Within r²SCAN+D4, hexagonal AsBrHg$_{3}$S$_{4}$ (P6$_{3}$mc) is found to have a calculated band gap of 1.76 eV. Experimentally, AsBrHg3S4 (P63mc) has an optical gap of 2.43 eV (taken as an indirect gap, at room temperature, from a Tauc plot of absorption, on a single crystal).